tetragonal Ti5Se4 in I4/m (-0.75% equibiaxial strain in (001)) was studied in DFT (r2SCAN), where its lattice constant a equals 9.607 Å, its lattice constant c equals 3.512 Å, its density equals 5.688 g/cm³, its mean distance to the nearest neighbour equals 2.589 Å, its shortest distance from Ti to its first shell of neighbours equals 2.579 Å and its longest distance from Ti to its first shell of neighbours equals 2.838 Å.
rhombohedral Ga2InScO6 in R3 was studied in SevenNet-0 (machine-learned potential) (remark: without LO-TO splitting), where its top optical phonon equals 624 cm-1.
hexagonal close-packed Os (2 GPa) was studied in DFT (PBE), where its volume equals 14.2 Å³/atom. Experiment gives Os (P63/mmc) at ambient pressure a volume of 13.99 Å³/atom (diffraction).
trigonal Pb2Si4CGe5 in P3m1 was studied in DFT (PBE), where its volume equals 22.9 Å³/atom.
hexagonal HfC in P63mc (-0.5% equibiaxial strain in (0001)) was studied in DFT (PBE), where its strain normal to the (0001) plane equals 0.949 %.
tetragonal In2NP in P-4m2 was studied in DFT (PBE), where its volume equals 20.8 Å³/atom.
AgFeCo4O8 in R3m was studied in DFT (r2SCAN), where its largest spin moment on one atom equals 3.910 μB.
Within SCAN, HfZrN2 in P-6m2 (remark: doubtful: it includes the strain energy of another functional's geometry) is found to have an energy of formation of -1.94 eV/atom.
monoclinic SnHfO4 in P21/m (at the lattice parameters of HfTiO4) was studied in DFT (PBEsol), where its mean distance to the nearest neighbour equals 2.034 Å and its mean distance from the Sn site to its 5 nearest neighbours equals 2.055 Å.
Li2ThN2 in P-3 was studied in MACE-MPA-0 (machine-learned potential), where its volume equals 13.1 Å³/atom. Experiment gives it a volume of 13.11 Å³/atom (diffraction).
Within DFT (r2SCAN), rhombohedral Nb2Hf3N5 in R-3m (+0.5% uniaxial deformation along [1-100]) is found to have a computed band gap of 0.00 eV.
tetragonal Al8Co4Sc in I4/mmm (-0.8% equibiaxial strain in (110)) was studied in DFT (LDA), where its density of states within about 0.4 eV of the Fermi level equals 0.655 states/eV per atom.
Within MACE-MPA-0 (machine-learned potential), monoclinic Al5Co4NbTi2 in Pm (-1.5% equibiaxial strain in (100)) is found to have an energy relative to the unstrained cell of 4.487 meV/atom and a mean in-plane stress, positive in tension of -3.529 GPa.
Within DFT (PBE), BaGd in Pm-3m (+2% biaxial strain in the (001) plane, other dimensions held) is found to have a net moment of 3.82 μB/atom.
Rh2O3(III)-type In2O3 was studied in DFT (r2SCAN), where its lattice constant a equals 5.515 Å, its lattice constant b equals 5.700 Å, its lattice constant c equals 15.95 Å, its density equals 7.356 g/cm³, its mean distance to the nearest neighbour equals 2.128 Å and its shortest distance from O to its first shell of neighbours equals 2.109 Å. In the lab, In2O3 (bixbyite, Ia-3) shows a density of 7.12 g/cm³ (theoretical density from X-ray cell).
A 2D sheet of Mg2GeSe6S was studied in vdW-DF (remark: doubtful), where its electron affinity equals 4.63 eV.